DFT results

SevenNet-0 (machine-learned potential) run on Na5Pb2O6 (P-31m) (remark: without LO-TO splitting) finished: highest phonon wavenumber at q = 0 (without LO–TO splitting) = 451 cm-1
DFT-PBEsol run on B1 O4 V1 (Cmmm) (remark: without LO-TO splitting) finished: highest phonon wavenumber at q = 0 (without LO–TO splitting) = 907 cm-1
DFT-PBE run on h-BN-type magnesium oxide, -0.8% biaxial strain in the (11-20) plane (remark: without LO-TO splitting) finished: highest phonon wavenumber at q = 0 (without LO–TO splitting) = 544 cm-1; vs measured: unstrained MgO (rocksalt, Fm-3m): highest zone-centre phonon = 396 cm⁻¹ (single crystal, 300 K, infrared spectroscopic ellipsometry)
PET-MAD-S 1.6 (machine-learned potential) run on Ge1 Mg4 Si1 (R-3m) (remark: without LO-TO splitting) finished: highest phonon wavenumber at q = 0 (without LO–TO splitting) = 293 cm-1
DFT-PBEsol run on θ-tantalum nitride, -2% biaxial strain in the (0001) plane (remark: without LO-TO splitting) finished: highest phonon wavenumber at q = 0 (without LO–TO splitting) = 581 cm-1
PET-MAD-S 1.6 (machine-learned potential) run on GaAl6PAs6 (Cm) (remark: without LO-TO splitting) finished: highest phonon wavenumber at q = 0 (without LO–TO splitting) = 421 cm-1
DFT-PBEsol run on Si5 Sn1 (P-3m1) (remark: without LO-TO splitting) finished: highest phonon wavenumber at q = 0 (without LO–TO splitting) = 480 cm-1
DFT-PBE run on Ge1 O8 Si1 Sn2 (Cmm2), +1.5% biaxial strain in the (010) plane (remark: without LO-TO splitting) finished: highest phonon wavenumber at q = 0 (without LO–TO splitting) = 766 cm-1
PET-OMat-S (machine-learned potential) run on 2H-gallium phosphide (remark: without LO-TO splitting) finished: highest phonon wavenumber at q = 0 (without LO–TO splitting) = 349 cm-1; vs measured: GaP (zinc blende, F-43m): highest zone-centre phonon = 367 cm⁻¹ (Raman spectroscopy)
PET-OMat-S (machine-learned potential) run on Mo1 Ru1 (P-6m2) (remark: without LO-TO splitting) finished: highest phonon wavenumber at q = 0 (without LO–TO splitting) = 171 cm-1
bond-order (force field) run on Cd1 Te2 Zn1 (P3m1), -2% uniaxial strain along [11-20] (remark: without LO-TO splitting) finished: highest phonon wavenumber at q = 0 (without LO–TO splitting) = 228 cm-1
MACE-MPA-0 (machine-learned potential) run on Nb1 O8 V3 (Cmmm) (remark: without LO-TO splitting) finished: highest phonon wavenumber at q = 0 (without LO–TO splitting) = 723 cm-1
PET-OMAD-S (machine-learned potential) run on C6 Hf1 Nb3 Si2 (P3m1) (remark: without LO-TO splitting) finished: highest phonon wavenumber at q = 0 (without LO–TO splitting) = 828 cm-1
DFT-PBE run on α-lithium nitride (remark: without LO-TO splitting) finished: highest phonon wavenumber at q = 0 (without LO–TO splitting) = 668 cm-1
WC run on 2H-copper gallium oxide (remark: without LO-TO splitting) finished: highest phonon wavenumber at q = 0 (without LO–TO splitting) = 755 cm-1; vs measured: CuGaO2 (rhombohedral delafossite, R-3m): highest zone-centre phonon = 729 cm⁻¹ (Raman spectroscopy)
DFT-PBE run on Na2AlBZrO6 (R3m) (remark: without LO-TO splitting) finished: highest phonon wavenumber at q = 0 (without LO–TO splitting) = 1117 cm-1